[r2SCAN] tin germanide Sn3Ge5 in P-43m, no. 215 (remark: without LO-TO splitting): highest zone-center phonon frequency = 251 cm⁻¹
[vdW-DF3-opt2] RhGa2 in P4/mmm (remark: without LO-TO splitting): highest zone-center phonon frequency = 249 cm⁻¹
[PET-MAD-S 1.6 (machine-learned potential)] silver zinc indium sulfide Ag2ZnIn2S5 in Cm, no. 8 (remark: without LO-TO splitting): highest zone-center phonon frequency = 345 cm⁻¹
[PET-OMAD-S (machine-learned potential)] intermetallic Ca4Pd2Au in R-3m, no. 166 (remark: without LO-TO splitting): highest zone-center phonon frequency = 214 cm⁻¹
[SevenNet-0 (machine-learned potential)] intermetallic Pt3Cu2Al in Cmmm, no. 65 (remark: without LO-TO splitting): highest zone-center phonon frequency = 307 cm⁻¹
[SevenNet-l3i5 (machine-learned potential)] intermetallic Sc5RuPd4 in P4/mmm, no. 123 (remark: without LO-TO splitting): highest zone-center phonon frequency = 268 cm⁻¹
[PET-OMAD-S (machine-learned potential)] titanium aluminum carbide Ti5AlC2 in P-6m2, no. 187 (remark: without LO-TO splitting): highest zone-center phonon frequency = 650 cm⁻¹
[PET-OMat-S (machine-learned potential)] intermetallic Ti2TaFe in I4/mmm, no. 139 (remark: without LO-TO splitting): highest zone-center phonon frequency = 274 cm⁻¹
[SevenNet-l3i5 (machine-learned potential)] Sc2Cr2CSi2 in C2/m, no. 12 (remark: doubtful: it relaxed to a cell whose proportions differ from the given one's by over 8%; without LO-TO splitting): highest zone-center phonon frequency = 651 cm⁻¹
[HSE06] intermetallic Ni4IrCu2 in C2/m, no. 12 (remark: without LO-TO splitting): highest zone-center phonon frequency = 274 cm⁻¹
[PET-OMAD-S (machine-learned potential)] MgCu8 in I4/mmm (remark: without LO-TO splitting): highest zone-center phonon frequency = 315 cm⁻¹
[PBEsol] tantalum arsenide TaAs in I41md, no. 109 (remark: without LO-TO splitting): highest zone-center phonon frequency = 260 cm⁻¹ [experiment: highest zone-centre phonon 260.9 cm⁻¹ (non-centrosymmetric body-centred tetragonal, single crystal, 300 K, polarized Raman scattering)]
[MACE-MPA-0 (machine-learned potential)] intermetallic Cd6Ni2Pt in P-3m1, no. 164 (remark: without LO-TO splitting): highest zone-center phonon frequency = 156 cm⁻¹
[PBEsol] AuNi2InSb in P3m1 (remark: without LO-TO splitting): highest zone-center phonon frequency = 240 cm⁻¹
[PBEsol] hafnium nickel silicide HfNiSi3 in P2/m, no. 10 (remark: without LO-TO splitting): highest zone-center phonon frequency = 526 cm⁻¹
[MACE-MPA-0 (machine-learned potential)] magnesium vanadium gallium oxide MgVGaO4 in Imma, no. 74 (remark: without LO-TO splitting): highest zone-center phonon frequency = 695 cm⁻¹
[SevenNet-l3i5 (machine-learned potential)] Ge2OF2 in P42/nmc, no. 137 (remark: doubtful: it relaxed to a cell whose proportions differ from the given one's by over 8%; without LO-TO splitting): highest zone-center phonon frequency = 684 cm⁻¹
[PBEsol] dolomite CaMgC2O6 in R-3, no. 148, ε = +1.6% along [11-20], all other strain components zero (remark: without LO-TO splitting): highest zone-center phonon frequency = 1430 cm⁻¹ [experiment: unstrained CaMgC2O6 (R-3): highest zone-centre phonon 1441 cm⁻¹ (295 K, Raman)]
[PET-MAD-S 1.6 (machine-learned potential)] intermetallic Hf6ZnBi2 in P-62m, no. 189 (remark: without LO-TO splitting): highest zone-center phonon frequency = 252 cm⁻¹
[PBEsol] NbWCoCu in Pmm2 (remark: without LO-TO splitting): highest zone-center phonon frequency = 266 cm⁻¹
[PET-OMat-S (machine-learned potential)] niobium platinum silicide Nb2PtSi2 in Immm, no. 71 (remark: without LO-TO splitting): highest zone-center phonon frequency = 500 cm⁻¹
[HSE12] intermetallic ZrCu4Zn in F-43m, no. 216 (remark: without LO-TO splitting): highest zone-center phonon frequency = 328 cm⁻¹
[PET-MAD-S 1.6 (machine-learned potential)] intermetallic HfAgZn6 in P4/mmm, no. 123 (remark: without LO-TO splitting): highest zone-center phonon frequency = 192 cm⁻¹
[PET-OMAD-S (machine-learned potential)] SnGe4C in Cm, no. 8 (remark: without LO-TO splitting): highest zone-center phonon frequency = 593 cm⁻¹
[PET-OMAD-S (machine-learned potential)] intermetallic PtAu8 in I4/mmm, no. 139 (remark: without LO-TO splitting): highest zone-center phonon frequency = 137 cm⁻¹
[PET-OMat-S+D3(BJ) (machine-learned potential)] C8H10N2O3 in Cc, no. 9 (remark: doubtful: it relaxed to a cell whose proportions differ from the given one's by over 8%; without LO-TO splitting): highest zone-center phonon frequency = 3224 cm⁻¹
[PBEsol] SiSn in F-43m, no. 216, +1.5% (111) biaxial strain (remark: doubtful: differences from other cells or methods may come from unequal k-meshes, smearings or other settings; without LO-TO splitting): highest zone-center phonon frequency = 337 cm⁻¹
[SevenNet-0 (machine-learned potential)] molybdenum nickel gallium carbide Mo4NiGaC2 in P-6m2, no. 187 (remark: without LO-TO splitting): highest zone-center phonon frequency = 570 cm⁻¹
[PET-OMat-S (machine-learned potential)] lead manganese chloride PbMn2Cl6 in P-31m, no. 162 (remark: without LO-TO splitting): highest zone-center phonon frequency = 240 cm⁻¹
[PBEsol] strontium lead telluride SrPb2Te3 in P-3m1, no. 164 (remark: without LO-TO splitting): highest zone-center phonon frequency = 136 cm⁻¹
[PBEsol] CsLiGeF6 in P312, no. 149 (remark: without LO-TO splitting): highest zone-center phonon frequency = 581 cm⁻¹
[MACE-MPA-0 (machine-learned potential)] MnFeNi6 in P4/mmm (remark: without LO-TO splitting): highest zone-center phonon frequency = 268 cm⁻¹